First-principles data

With GW (G0W0 from PBE), we obtain for Al5InN6 (space group P4/mmm) a theoretical minimum vertical band gap of 4.827 eV.
Calculations on tetragonal BaO2 (space group I4/mmm) (+1.5% uniaxial strain along [110]) with DFT-r2SCAN yield an atomic volume of 16.7 Å3/atom. In experiments on unstrained BaO2 (I4/mmm), the volume is 16.33 Å³/atom (diffraction).
With DFT-PBE, we obtain for NaLaAl2As2 (space group #6) (remark: doubtful) an orientationally averaged effective hole mass (harmonic average) of 0.451 m₀.
With revPBE+D3(BJ), we obtain for InAlSb2 (space group P-4m2) an atomic volume of 31.3 Å3/atom.
Calculations on Nd2NiO4 (space group #139) with DFT-PBE (remark: not the ground state) yield a ΔH_f of -2.49 eV atom⁻¹.
With PET-OMat-S (machine-learned potential), we obtain for Hg4S2SeTe (space group P1) (P1 order with 58% unlike pairs) a bulk elastic modulus of 42 GPa.
With HSE06@PBE, we obtain for stannite silver zinc tin sulfide (under biaxial strain of +1.6% in the (100) plane) a theoretical minimum vertical band gap of 1.188 eV.
With DFT-HSE06, we obtain for a sheet of TiSn2S3Se3 (+0.5% uniaxial strain along a shortest lattice vector) a theoretical energy band gap of 0.86 eV.
Calculations on Pd2Ni6Ge7Si (space group #6) (under biaxial strain of -1% in the (001) plane) with SevenNet-0 (machine-learned potential) yield an atomic volume of 14.1 Å3/atom.
With MACE-MPA-0 (machine-learned potential), we obtain for ζ′-Au5Sn a ΔH_f of -0.03 eV atom⁻¹. Experiment gives it a formation enthalpy of -34.8 kJ/mol (ζ′, hcp).
Calculations on Ca3Ni3In (space group #62) with DFT-PBE yield a highest spin magnetic moment among all atomic sites of 0.000 μ_B.
Calculations on α-aluminium fluoride (space group #167) with r2SCANh yield a theoretical energy band gap of 9.55 eV. When it is measured, the band gap is 11.0 eV (approximate value).
Calculations on ZrSi2O6 (space group #5) with rev-vdW-DF2 yield a theoretical energy band gap of 5.13 eV.
With vdW-DF2, we obtain for W3SnC (space group #221) a mean density of states in a window of roughly ±0.2 eV centred on E_F of 0.548 states/eV per atom.
With LDA (VWN), we obtain for SnFeGe (space group Ima2) (spins ferromagnetic) a mean density of states in a window of roughly ±0.4 eV centred on E_F of 0.650 states/eV per atom, a spin polarization around the Fermi energy of -31.69 % and a highest spin magnetic moment among all atomic sites of 1.282 μ_B.
With DFT (LDA), we obtain for Ta2Nb2C3Si (space group R3m) (+1.5% uniaxial strain along [0001], other dimensions held) a mean density of states in a window of roughly ±0.2 eV centred on E_F of 0.512 states/eV per atom, an E_strain of 3.225 meV atom⁻¹ and a uniaxial tensile stress (negative in compression) of 5.638 GPa.